LaPtI (P$\bar{3}$m1) | r²SCAN+D3(BJ) | volume per atom 32.4 Å³ per atom
β-LaS$_2$, (100) slab, 4.0 Å thick | r²SCAN | EA 3.22 eV
Ba2HfMoO6 (Fm-3m), Cs substituting for Ba, 1 in 8 | r²SCAN | ΔE$_{sub}$ 3.04 eV
Ti2Si (P63/mmc) | DFT-LDA (remark: doubtful: it includes the strain energy of another functional's geometry) | ΔE$_f$ -0.69 eV/atom
Y4CuZn2Ga (R-3m) | GGA-PBEsol | lowest optical phonon frequency at Γ (imaginary shown as negative) 78.83 1/cm
ZrPdAs (P31m), hafnium at the zirconium position, substituted fraction x = 1/9 | GGA-PBEsol | DOS near E$_F$ (about ±0.4 eV) 0.579 states/eV per atom
CdHg3ZnTe5 (C2), Al substituting for Hg (site 2 of 3), 1 in 9 | HSE | theoretical largest gap near E$_F$ 0.589 eV | theoretical energy gap between occupied and unoccupied states 0.000 eV
Ta$_3$TiVC$_5$ (R3m), hafnium at the tantalum position (site 3 of 3), substituted fraction x = 1/12 | BLYP (remark: doubtful: the cells may differ in a second way, such as a distortion that only some of them made, so their differences needn't come from the stated change) | DOS near E$_F$ (about ±0.4 eV) 0.338 states/eV per atom
BaHgSnS4 (Ama2), Cs substituting for Ba, 1 in 4 | HSE (remark: doubtful: a missing or small moment may come from starting with too little spin, or none) | theoretical energy gap between occupied and unoccupied states 0.000 eV
ZrNb$_2$Mo$_2$, film, in (001) orientation,, ≈9-Å-thick layer, indices in the ordered crystal's lattice basis | DFT-LDA | DOS near E$_F$ (about ±0.2 eV) 1.145 states/eV per atom
ZrTiSn (I4/mmm) | HSE (remark: doubtful) | net magnetization 0.39 Bohr magnetons per atom
tetragonal SiS2 (I-42d), Nb substituting for Si, 1 in 8 | GGA-PBEsol | total spin moment m$_s$ of the cell 1 μB | maximum site-projected spin moment 0.576 μB
BaAg2In2 (Cmme), Cs substituting for Ba, 1 in 6 | GGA-PBEsol | DOS near E$_F$ (about ±0.4 eV) 0.587 states/eV per atom
2H-barium nickel trioxide | GGA-PBEsol | ΔE$_f$ -1.78 eV/atom
Ti$_2$V$_3$Fe (R$\bar{3}$m), manganese at the titanium position, substituted fraction x = 1/8 | r²SCAN | DOS near E$_F$ (about ±0.4 eV) 0.853 states/eV per atom | electron spin polarization in an energy window around E$_F$ 22.23 % | maximum site-projected spin moment 3.479 μB
AuIn2 (P31m), Ag substituting for Au (site 1 of 2), 1 in 9 | GGA-PBEsol | DOS near E$_F$ (about ±0.4 eV) 0.415 states/eV per atom
body-centered cubic Au | GGA-PBEsol | volume per atom 17.1 Å³ per atom [observed: Au (Fm-3m): volume 16.96 Å³/atom (diffraction)]
Ir$_3$RhSn$_2$ (Pmn2$_1$) | PET-MAD-S 1.6 (machine-learned potential) | bulk modulus K 208 GPa
CsK2InCl6 (R3), neutral In vacancy, 40-atom cell | GGA-PBEsol (remark: doubtful) | theoretical largest gap near E$_F$ 2.406 eV
Ba$_2$TiO$_4$ (P2$_1$/c) | SevenNet-0 (machine-learned potential) | ΔE$_f$ -3.07 eV/atom [observed: formation enthalpy -2243 kJ/mol]
Zr$_2$N$_2$O (Immm), vanadium at the zirconium position, +3% biaxial strain in the (100) plane (indexed on the ordered cell), 10% V doping | GW (G0W0 from r²SCAN) (remark: doubtful) | theoretical largest gap near E$_F$ 1.464 eV
BaAg$_2$GeSe$_4$ (I222), arsenic at the selenium position, substituted fraction x = 1/16 | r²SCAN | theoretical largest gap near E$_F$ 0.408 eV | theoretical energy gap between occupied and unoccupied states 0.000 eV [observed: undoped BaAg2GeSe4 (I222): band gap 1.57 eV (298 K, diffuse reflectance)]
Zn2SnAs3 (Cc), neutral Sn vacancy, 36-atom cell | HSE | DOS near E$_F$ (about ±0.4 eV) 0.292 states/eV per atom
Mn$_3$Al$_2$B$_2$ (Cmmm) | rMS-RPBEl | DOS near E$_F$ (about ±0.4 eV) 0.457 states/eV per atom | electron spin polarization in an energy window around E$_F$ -23.16 % | maximum site-projected spin moment 1.747 μB